Crystal	Space group	Case	Functional	Remark	Average volume per atom [Å3/atom]	measured
Hg2Te2Se3S	Cm, No. 8	+1.5% biaxial strain in the (001) plane	r2SCAN+D3(BJ)	-	27.5	-
SnAlMn	Pnma, No. 62	-1.6% biaxial strain in the (001) plane	HSE06	-	14.9	-
NiTiZrSi3	Amm2, No. 38	-	PET-OMat-S (machine-learned potential)	-	15.1	-
Cr6N	P-31m, No. 162	-	BLYP	-	11.3	-
GaZrSc2C	P4/mmm, No. 123	-	HISS	-	17.7	-
ZrWTi2	Fm-3m	-	MACE-MPA-0 (machine-learned potential)	-	17.6	-
AlYPAs	Cc, No. 9	-	HSE06	-	22.2	-
PbMgCs2Te4	I-42m, No. 121	-	rMS-RPBEl	-	45.1	-
V10CrMo	C2/m	-	HSE12s	doubtful: it relaxed to a cell whose proportions differ from the given one's by over 8%	13.0	-
Ni2LaP2	I4/mmm, No. 139	at 7.5 GPa	PET-OMat-S (machine-learned potential)	-	14.6	Ni2LaP2 (I4/mmm) at ambient pressure: volume 15.47 Å³/atom (diffraction)
TiCdBr6	R-3, No. 148	-	SevenNet-l3i5 (machine-learned potential)	-	30.1	-
SnCdS2	P-3m1	-	r2SCAN	-	22.8	-
α-cristobalite silica	-	+3% uniaxial strain along [001]	HSE06	-	15.7	unstrained SiO2 (P41212): volume 14.35 Å³/atom (diffraction)
Ba4SeTe3	Pmmm, No. 47	at 3 GPa	r2SCAN	-	39.0	-
LiRh2In	Fm-3m	-	TM	-	14.6	-
AlTaHf2	P4/mmm, No. 123	-	SCAN+rVV10	-	18.6	-